{"compound": "strontium tin chloride SrSnCl4", "space_group": "I-4m2, no. 119", "method": "r2SCAN+rVV10", "E_form [eV per atom]": -1.97}
{"compound": "Hf-Ni-Zn compound Hf3Ni2Zn", "space_group": "P4/mmm, no. 123", "method": "r²SCAN", "E_form [eV per atom]": -0.32}
{"compound": "SrNi2IrGa4", "space_group": "R-3m", "method": "r²SCAN", "absorption cross section per particle volume (C_abs/V) for a small sphere immersed in water, 400 to 700 nm [μm²/μm³]": 21, "absorption cross section per particle volume (C_abs/V) for a small sphere immersed in water, 700 to 1350 nm [μm²/μm³]": 5.3}
{"compound": "lithium mercury chloride Li2HgCl4", "space_group": "P-42m, no. 111", "method": "r2SCAN+rVV10", "mean Li Bader volume [Å^3]": 3.6, "mean Hg Bader volume [Å^3]": 24.7, "mean Cl Bader volume [Å^3]": 33.7}
{"compound": "Sc-Au-Al compound ScAu2Al", "space_group": "Fm-3m, no. 225", "method": "r²SCAN", "calculated E_g (with SOC) [eV]": 0.00, "lab value": "band gap = 0 eV (a metal, no gap)"}
{"compound": "scandium zirconium phosphide ScZrP", "space_group": "P-62m, no. 189", "method": "r²SCAN", "E_form [eV per atom]": -1.19}
{"compound": "C7H5NO5", "space_group": "P-1", "method": "r2SCAN+rVV10", "hole eff. mass (14° from a) [m_e]": 2.6, "hole mass m_h at 18° off the b-axis [m_e]": 5.0, "hole effective mass at 14° from [11−1] [m_e]": 9.8}
{"compound": "cesium neptunium plutonium chloride CsNpPuCl6", "space_group": "P-31c, no. 163", "method": "r2SCAN+U", "energy above the hull (EAH) [meV atom⁻¹]": 44, "density ρ [g/cm^3]": 3.88}
{"compound": "CaLaPdSi3", "space_group": "Fmmm", "method": "r²SCAN", "E_form [eV per atom]": -0.88}
{"compound": "C8H16FeN4Na2O4S2", "space_group": "P21/c, no. 14", "system": "Fe-57 Moessbauer spectrometry", "method": "r2SCAN+rVV10", "δ(Fe) relative to α-Fe [mm/s]": -0.08, "iron quadrupole splitting Δ [mm/s]": 2.00, "EFG tensor eigenvalue V_zz for Fe [×10²¹ V/m²]": 12.0, "EFG asymmetry parameter η at the Fe site": 0.12}
{"compound": "SrGeMoO5", "space_group": "C2/c, no. 15", "method": "r2SCAN+U", "Ge 4s orbital occupancy per atom": 0.5, "centroid of the occupied Ge 4s PDOS (E_VBM = 0) [eV]": -8.80, "Ge 4p orbital occupancy per atom": 1.0, "centroid of the occupied Ge 4p PDOS (E_VBM = 0) [eV]": -5.81, "Mo 4d orbital occupancy per atom": 3.7, "centroid of the occupied Mo 4d PDOS (E_VBM = 0) [eV]": -4.09}
{"compound": "C14H15NO", "space_group": "Pc, no. 7", "method": "r2SCAN+rVV10", "CBM effective mass [m_e]": 1.80}
{"compound": "strontium nickel fluoride Sr2NiF8", "space_group": "C2/m, no. 12", "method": "r2SCAN+U", "mean Sr Bader volume [Å^3]": 16.5, "mean Ni Bader volume [Å^3]": 6.0, "mean F Bader volume [Å^3]": 15.1}
{"compound": "calcium tantalum platinum germanide Ca2TaPt3Ge4", "space_group": "P-4m2, no. 115", "method": "r²SCAN", "remark": "metallic, and in good metals electrons carry most of the heat", "bulk modulus divided by modulus of rigidity": 3.89, "longitudinal speed of sound [km s⁻¹]": 4.04, "transverse sound velocity [km s⁻¹]": 1.77, "average sound velocity [km s⁻¹]": 2.00, "Debye characteristic temperature [K]": 223, "κ_L,min [W m-1 K-1]": 0.59}
{"compound": "magnesium rhodium germanide Mg4RhGe", "space_group": "C2/c, no. 15", "method": "r²SCAN", "orbital-resolved DOS at E_F for Rh 4d (eV⁻¹ per Rh atom)": 0.52, "orbital-resolved DOS at E_F for Ge 4s (eV⁻¹ per Ge atom)": 0.040, "orbital-resolved DOS at E_F for Ge 4p (eV⁻¹ per Ge atom)": 0.48}
{"compound": "La-Ru-Ir compound La2RuIr3", "space_group": "P63/mmc, no. 194", "method": "r²SCAN", "avg. Bader charge (La) [e]": 1.43, "avg. Bader charge (Ru) [e]": -0.26, "avg. Bader charge (Ir) [e]": -0.86}
{"compound": "magnesium boride MgB", "space_group": "R-3m, no. 166", "method": "r²SCAN", "bulk elastic modulus [GPa]": 95}
{"compound": "rubidium thallium magnesium chloride Rb3Tl3MgCl8", "space_group": "R-3m, no. 166", "method": "r2SCAN+rVV10", "energy spacing of the two uppermost valence bands [eV]": 0.00}
{"compound": "Mo-Mn-Ru compound Mo3Mn8Ru", "space_group": "P3m1, no. 156", "method": "r²SCAN", "ρλ along the worst axis [×10⁻¹⁶ Ω m²]": 40.3}
{"compound": "Ta5Ge3", "space_group": "I4/mcm", "method": "r²SCAN", "real part of the dielectric function at 633 nm": 1.8, "ε_2 at 633 nm": 19}
{"compound": "europium nickel antimonide EuNi2Sb2", "space_group": "I4/mmm, no. 139", "method": "r²SCAN", "mean atomic volume [Å^3/atom]": 20.5}
{"compound": "La-Ag-Ga compound LaAgGa5", "space_group": "P4/mmm, no. 123", "method": "r²SCAN", "Im ε_inter at ħω = 0.5 eV": 109, "Im ε_inter at ħω = 0.75 eV": 70, "Im ε_inter at ħω = 1 eV": 40, "Im ε_inter at ħω = 1.25 eV": 30, "Im ε_inter at ħω = 1.5 eV": 33, "Im ε_inter at ħω = 2 eV": 26}
{"compound": "Sr2Au3Al", "space_group": "Pmm2", "method": "r²SCAN", "Im ε_inter at ħω = 3 eV": 4.6, "Im ε_inter at ħω = 5 eV": 4.7}
{"compound": "Sc-Zr-Zn-Al compound ScZrZnAl", "space_group": "P4mm, no. 99", "method": "r²SCAN", "ρλ along the worst axis [×10⁻¹⁶ Ω m²]": 55.5, "spin polarization of the current [%]": -14}